When orthorhombic Ba<sub>2</sub>MgBiAs [Cmc2<sub>1</sub>, orthorhombic] is calculated with hybrid DFT (HSE06), the calculated minimum direct band gap is 0.78 eV, the calculated band gap with SOC is 0.53 eV and the calculated minimum direct band gap with spin-orbit coupling is 0.55 eV.

When K2PdBr2Cl2 [Cmmm] is calculated with r2SCAN+rVV10, the calculated minimum direct band gap is 1.36 eV.

When cubic HgCo<sub>2</sub>S<sub>4</sub> [Fd-3m, cubic] is calculated with hybrid DFT (HSE06), the calculated minimum direct band gap is 2.00 eV, the calculated band gap with SOC is 1.36 eV and the calculated minimum direct band gap with spin-orbit coupling is 1.97 eV.

When tetragonal MnSb<sub>2</sub>O<sub>6</sub> [P4<sub>2</sub>/mnm, tetragonal] is calculated with hybrid DFT (HSE06), the calculated minimum direct band gap is 0.96 eV and the calculated band gap with SOC is 0.97 eV. As measured, MnSb2O6 (P321) has a band gap of 1.78 eV (nanostructure, photoacoustic spectroscopy).